rhombohedral silver indium selenide (AgInSe2) (space group R-3m), [1-100] axis strained uniaxially by +1.5% by PBEsol → DOS within ~0.2 eV of E_F 0.369 states/eV per atom, avg. Fermi velocity v_F 4.674 10⁵ m/s, strain energy E_s 1.002 meV atom⁻¹, uniaxial normal stress (compression negative) 1.032 GPa
monoclinic Au-In compound AuIn2 (space group C2/c) by HSE03 → DOS within ~0.2 eV of E_F 0.323 states/eV per atom
ZrTiAu (space group I4mm) by HSE06 → DOS within ~0.2 eV of E_F 0.294 states/eV per atom, avg. Fermi velocity v_F 5.538 10⁵ m/s, G_H 62.61 GPa, Hill Young's modulus E_H 163.0 GPa, elastic tensor component C11 213.1 GPa, elastic tensor component C12 86.96 GPa
W2MoAl (space group Ama2) by HSE06 → DOS within ~0.2 eV of E_F 0.353 states/eV per atom
tetragonal Ta-Ru-Al compound TaRuAl (space group I4mm), constrained to the MoRuAl lattice by LDA → DOS within ~0.2 eV of E_F 0.627 states/eV per atom, avg. Fermi velocity v_F 3.150 10⁵ m/s
MnP-type iridium monosilicide by PBEsol (remark: doubtful: the average over energy may be far from the value at the Fermi level itself, and can even change the other way) → DOS within ~0.2 eV of E_F 0.435 states/eV per atom
orthorhombic nickel monophosphide (NiP) (space group Cmcm) by PBEsol (remark: doubtful: the average over energy may be far from the value at the Fermi level itself, and can even change the other way) → DOS within ~0.2 eV of E_F 0.422 states/eV per atom
Ta3W5 (space group Im-3m) by r2SCAN+SOC → DOS within ~0.2 eV of E_F 0.458 states/eV per atom
C15 HfNi2 by WC → DOS within ~0.2 eV of E_F 0.648 states/eV per atom
orthorhombic Co-Ni-Rh-Al compound CoNi2RhAl4 (space group Pmmm) by vdW-DF-C09 → DOS within ~0.2 eV of E_F 0.518 states/eV per atom
cubic Nb3AsN (space group Pm-3m) by LDA → DOS within ~0.2 eV of E_F 0.336 states/eV per atom
Zr3CuAl3Si2 (space group P-62m) by OFR2 (remark: doubtful: the average over energy may be far from the value at the Fermi level itself, and can even change the other way) → DOS within ~0.2 eV of E_F 0.355 states/eV per atom
tetragonal Mg-Cu-Ga compound Mg4CuGa (space group I422), biaxially strained by -1.5% in the (100) plane by LDA → DOS within ~0.2 eV of E_F 0.367 states/eV per atom, ⟨σ_∥⟩ (tension positive) -1.025 GPa
CrSi2-type tantalum digermanide, 10 GPa by PBEsol → DOS within ~0.2 eV of E_F 0.364 states/eV per atom
monoclinic barium yttrium zirconium oxide Ba2YZrO6 (space group C2/m), biaxially strained by -1.2% in the (001) plane by PBEsol → DOS within ~0.2 eV of E_F 1.037 states/eV per atom, strain energy E_s 2.515 meV atom⁻¹, ⟨σ_∥⟩ (tension positive) -2.233 GPa
NbRh (space group P2/m), at 12 GPa by PBEsol → DOS within ~0.2 eV of E_F 0.938 states/eV per atom
rhombohedral Ta-Mo compound TaMo6 (space group R-3m), biaxially strained by -2% in the (0001) plane by PBEsol → DOS within ~0.2 eV of E_F 0.492 states/eV per atom, strain energy E_s 16.46 meV atom⁻¹, ⟨σ_∥⟩ (tension positive) -8.598 GPa
rhombohedral Sn2Ge5Si (space group R3m) by MS-B86bl → DOS within ~0.2 eV of E_F 0.145 states/eV per atom
cubic Ca-Ag-Cd compound Ca2AgCd (space group Fm-3m), constrained to the Ca2AgIn lattice by rev-vdW-DF2 → DOS within ~0.2 eV of E_F 0.828 states/eV per atom, avg. Fermi velocity v_F 5.542 10⁵ m/s
trigonal NbSi4C5 (space group P3m1) by GFN1-xTB (tight binding) → DOS within ~0.2 eV of E_F 0.476 states/eV per atom
trigonal ZrSnS2Te2 (space group P3m1) by rVV10 → DOS within ~0.2 eV of E_F 0.281 states/eV per atom
D019 Fe3Sn (space group P63/mmc), +3.6% shear strain between [11-20] and [0001] by r²SCAN → DOS within ~0.2 eV of E_F 0.533 states/eV per atom, spin polarization ratio near the Fermi energy -31.98 %, maximum local spin moment 2.796 μB, strain energy E_s 2.777 meV atom⁻¹, τ_shear 1.648 GPa; vs experiment: unstrained Fe3Sn (P63/mmc): ordered moment = 2.2 μB (for Fe, saturation magnetisation)
VRhSb (space group F-43m), at 5 GPa by LDA → DOS within ~0.2 eV of E_F 0.868 states/eV per atom, avg. Fermi velocity v_F 1.799 10⁵ m/s, spin polarization ratio near the Fermi energy 96.63 %, maximum local spin moment 1.006 μB
tetragonal Cu-Zn-Al compound Cu3ZnAl2 (space group P4/mmm) by LDA → DOS within ~0.2 eV of E_F 0.206 states/eV per atom
Ca2GaAl (space group Cmcm) by WC → DOS within ~0.2 eV of E_F 0.671 states/eV per atom
hexagonal lanthanum cobalt aluminum silicide La3CoAl3Si2 (space group P-62m) by PBEsol → DOS within ~0.2 eV of E_F 0.457 states/eV per atom, G_H 50.81 GPa, Hill Young's modulus E_H 126.4 GPa, elastic tensor component C11 122.8 GPa, elastic tensor component C12 47.00 GPa, elastic tensor component C13 64.81 GPa
tetragonal Y-Co-Al compound YCoAl5 (space group P4/mmm), [100] axis strained uniaxially by +3% by OFR2 → DOS within ~0.2 eV of E_F 0.279 states/eV per atom, strain energy E_s 8.456 meV atom⁻¹, uniaxial normal stress (compression negative) 5.638 GPa
orthorhombic Pd-Zn-Cu-Al compound Pd4ZnCuAl2 (space group Cmmm) by vdW-DF-cx → DOS within ~0.2 eV of E_F 0.308 states/eV per atom
AgZnIn2 (space group Amm2) by HSE06 (remark: doubtful: the k-mesh, or the interpolation on it, may be too coarse) → DOS within ~0.2 eV of E_F 0.297 states/eV per atom, avg. Fermi velocity v_F 12.43 10⁵ m/s
orthorhombic Ag-Au-Sn compound AgAuSn8 (space group C222), biaxially strained by -2% in the (100) plane by BEEF-vdW (remark: doubtful: it relaxed to a cell whose proportions differ from the given one's by over 8%) → DOS within ~0.2 eV of E_F 0.505 states/eV per atom, strain energy E_s 3.436 meV atom⁻¹, ⟨σ_∥⟩ (tension positive) -0.873 GPa
rhombohedral Al2TeS (space group R3m), constrained to the Ga2TeS lattice by PBEsol → DOS within ~0.2 eV of E_F 0.272 states/eV per atom, avg. Fermi velocity v_F 6.551 10⁵ m/s
tetragonal Ta-Ni-Cd compound TaNi6Cd (space group P4/mmm), constrained to the TaNi6In lattice by LDA → DOS within ~0.2 eV of E_F 0.885 states/eV per atom